First-principles data

Fe4As3PSe4 (P1), P1 order with 40% unlike pairs | HSE06 | E$_{form}$: -0.05 eV per atom
SnO$_2$ (Fd$\bar{3}$m), applied [110]–[001] shear of +1.5% | r²SCAN | energy difference ΔE with respect to the unstrained lattice: 0.810 meV/atom | τ$_{shear}$: 1.161 GPa
Ti$_2$Se$_3$ (R$\bar{3}$m), +1% uniaxial deformation along [11$\bar{2}$0] | PBEsol+DMFT | calculated band gap: 0.00 eV
V$_2$HfC$_2$ (R$\bar{3}$m) | GGA-PBEsol | E$_{form}$: -0.61 eV per atom
BaAg2GeS3Se (P21) | HSE06 | min. Se–1NN distance: 2.353 Å | maximum first-shell bond length around selenium: 2.843 Å
Ni$_3$Pt$_3$Fe$_2$ (Cm) | HSE06 | E$_{form}$: -0.24 eV per atom
MgSr$_2$Cl$_6$ (C2/m) | DD-r²SCANH | calculated lowest direct bandgap: 7.294 eV | optical transition energy (median): 12.58 eV
Sb$_2$O$_3$ (P2$_1$/m) | r²SCAN+D3(BJ) | volume: 17.5 Å^3/atom [experimental value: Sb2O3 (Fd-3m): volume 17.34 Å³/atom (diffraction)]
Tl2FeF5 (P4/mmm) | mBEEF | net magnetic moment μ: 0.00 μB/atom
Mn2CoSi (F-43m) | PET-OMat-S (machine-learned potential) | E$_{form}$: -0.41 eV per atom
Ba4PTe2Br (I4/mmm) | r²SCAN | elastic constant C$_{13}$: 12.32 GPa | elastic constant C$_{33}$: 52.61 GPa | elastic constant C$_{44}$: 11.81 GPa | Poisson's ratio ν$_H$ in the Hill approximation: 0.260 | longitudinal wave speed c$_L$ in a polycrystal: 3.361 km s⁻¹ | polycrystalline transverse sound velocity: 1.915 km s⁻¹
SnCr$_2$FeO$_6$ (R3) | SevenNet-0 (machine-learned potential) | volume: 11.2 Å^3/atom